Calculated properties

PBE+D3(BJ) run on thortveitite-type magnesium pyroarsenate [C2/m] finished: electron effective mass m* = 0.40 m_0
vdW-DF-cx run on Co2Si (dicobalt silicide) [P6_3/mmc], at 6 GPa finished: electronic density of states near the Fermi level (within about 0.2 eV) = 0.859 states/eV per atom
SevenNet-0+D3(BJ) (machine-learned potential) run on hexagonal gadolinium oxide finished: cell volume per atom = 14 Å³/atom; vs experiment: Gd2O3 (Ia-3): volume 15.70 Å³/atom (diffraction)
PBE+D3(BJ) run on In4GaBi5 [R3m] finished: cell volume per atom = 38 Å³/atom
DFT-PBE run on WMoS2Se2, 2D slab, +0.8% biaxial strain in its plane (remark: doubtful) finished: ionisation energy = 5.4 eV
PBE0@PBE run on InSbSe2Te, sheet (remark: doubtful) finished: ionisation energy = 6.1 eV
DFT-r2SCAN run on Sc5InAlN7 [Cm] finished: cell parameter a = 13.80 Å, lattice constant b = 3.170 Å, cell parameter along the c axis = 7.769 Å, crystal density = 4.912 g/cm^3, average nearest-neighbor distance = 2.191 Å, conventional unit cell angle β = 112.5 °
DFT-PBEsol run on Pb2GeSi [C222], on the lattice of Sn2GeSi finished: computed E_gap = 0.0 eV
EAM (force field) run on Ti4MoAl3 [Cm] (remark: doubtful) finished: cell volume per atom = 18 Å³/atom
DFT-PBEsol run on BaPd2P2 [P4/mmm] (remark: without LO-TO splitting) finished: ω_max(Γ) = 325 1/cm
optB88-vdW run on CuAlTe2, sheet, +1.5% uniaxial strain in its plane, at right angles to a shortest lattice vector finished: ionisation energy = 4.6 eV
MACE-MPA-0 (machine-learned potential) run on AgCuCr2Se4 [Cm], +2% biaxial strain in the (001) plane finished: strain energy = 5.242 meV atom⁻¹, average in-plane normal stress (+ tensile, − compressive) = 2.014 GPa
DFT-PBEsol run on PtNiGe2 [Pmn2_1], -2% uniaxial strain along [010] finished: longest Pt bond length in the first coordination shell = 2.913 Å, average transverse strain = 0.856 %
DFT-PBE run on Er9V4B [Cmcm] finished: formation energy from the elements = 0.1 eV/atom
MACE-MPA-0 (machine-learned potential) run on 2H-silicon carbide [P6_3mc] (remark: without LO-TO splitting) finished: ω_max(Γ) = 835 1/cm; vs experiment: SiC (3C (zinc blende), F-43m): highest zone-centre phonon 797.5 cm⁻¹ (292 K, FTIR reflectance)
DFT-HSE06 run on RbKCl2 [P4/mmm], +1.5% uniaxial strain along [100] finished: computed lowest direct band-gap energy E_dir = 6.162 eV